DFT results

[DFT-PBEsol] zeta-Cu₁₀Sn₃ (P6₃/m): V/N = 13.7 Å³/atom [experiment: volume 14.02 Å³/atom (diffraction)]
[DFT-r2SCAN] Cu₃Mo₂O₉ (P-1): magnetization M = 0.00 μB per atom
[DFT-r2SCAN] CaPd₄Sb₂ (P4₂/mnm), (210)-oriented surface: surface energy per unit area = 0.95 J m⁻²
[DFT-r2SCAN] CaSe₂O₅ (calcium pyroselenite) (Pbca), (011)-oriented surface: surface energy per unit area = 0.48 J m⁻²
[DFT-r2SCAN] LiAlSe2 (I-42d): modulus of rigidity = 20 GPa, modulus of elasticity = 51 GPa
[DFT-r2SCAN] Sc₇CrB₁₆ (P6/mmm): V/N = 9.7 Å³/atom
[r2SCAN+U] Li7W5O16 (P-1): ρ = 6.57 g/cm3, ΔE vs. competing phases = 68 meV/atom
[r2SCAN+rVV10] La₂Mg₂Sb₃ (C2/m) (remark: the magnetic order is undecided): maximum local magnetic moment = 0.08 μB, saturation magnetisation μ_0M_s = 0.02 T, abs(P(EF)) = 2 %, min(E_non-FM) − EFM = 1 meV per magnetic atom
[r2SCAN+rVV10] NaGa(SO₄)₂ (C2/m): incompressibility = 56 GPa
[DFT-r2SCAN] Zr₄SiC₃ (P6₃/mmc), interstitial helium (Heᵢ): V(host + one He atom) − V(host) = 6.6 Å^3, net spin moment change of the simulation cell after inserting one helium atom = 0.00 μB
[DFT-r2SCAN] Nb₂OF₈ (P2/c): incompressibility = 10 GPa
[DFT-r2SCAN] Mg₂Mn₂Ta₂O₉ (P-3c1): modulus of rigidity = 68 GPa, modulus of elasticity = 179 GPa
[GW (G0W0@r2SCAN)] monoclinic ZrO2 (P21/c), start: r²SCAN: calculated Eg = 5.57 eV [experiment: band gap 5.5 eV]
[r2SCAN+U] KV3O7 (C2/m): formation energy = -2.45 eV atom⁻¹
[DFT-PBEsol] Mo₃Zn₃N (Fd-3m): formation energy = -0.26 eV atom⁻¹
[DFT-r2SCAN] MgZrO₃ (magnesium zirconium trioxide) (R3c): electron polaron level depth (E_CBM − ε_pol) = 1.32 eV, stabilization energy due to electron self-trapping = 0.45 eV, self-trapping energy of a metal- or metalloid-centered electron polaron = 0.45 eV
[DFT-r2SCAN] MAX-phase Zr₂GaC, (10-10)-oriented surface: Ead of H using r²SCAN = -0.89 eV
[DFT-r2SCAN] TiBe₈Sn₇As₁₂P₄ (P1), (100)-oriented surface (remark: may be polar): surface energy per unit area = 0.92 J m⁻²
[r2SCAN+rVV10] FeCrTeO₆ (P4₂nm): modulus of rigidity = 104 GPa, modulus of elasticity = 269 GPa
[DFT-r2SCAN] K₃LiPtO₄ (C2/c), (010)-oriented surface: VBM depth below vacuum = 2.56 eV
[DFT-r2SCAN] Lu₃Sc₂Te₇ (C2/m): magnetization M = 0.00 μB per atom
[DFT-r2SCAN] InTi3N2 (P63/mmc), (10-10) surface: surface energy per unit area = 1.58 J m⁻²
[DFT-HSE06] BaCu2Te2 (Pnma): calculated smallest direct band-gap energy Eg,dir = 1.28 eV, calculated band-gap energy (incl. SOC) = 1.10 eV
[DFT-r2SCAN] GdCu3Al2 (Cmmm): incompressibility = 112 GPa